formula  space group  case  functional  remark  result  expt.
Hg3SSe2  P3m1  -2.4% uniaxial strain along [11-20], other dimensions held  r²SCAN  -  ΔE vs. the undeformed cell 3.587 meV/atom; tension-positive uniaxial stress -1.717 GPa  -
CdZnSeTe  P3m1  -1.5% biaxial strain in the (0001) plane  r²SCAN  -  volume 28.1 A^3/atom  -
RbIO3  R3m  -  HSE06  doubtful: two programs disagree under PBEsol  calculated E_g 4.26 eV  optical gap 4.0 eV (at an unstated temperature)
calcium zirconium antimonide (CaZrSb2)  R3m  -  r²SCAN  -  density of electronic states g(E) within roughly 0.2 eV on either side of the Fermi level 0.261 states/eV per atom; mean Fermi speed 5.299 10⁵ m/s  -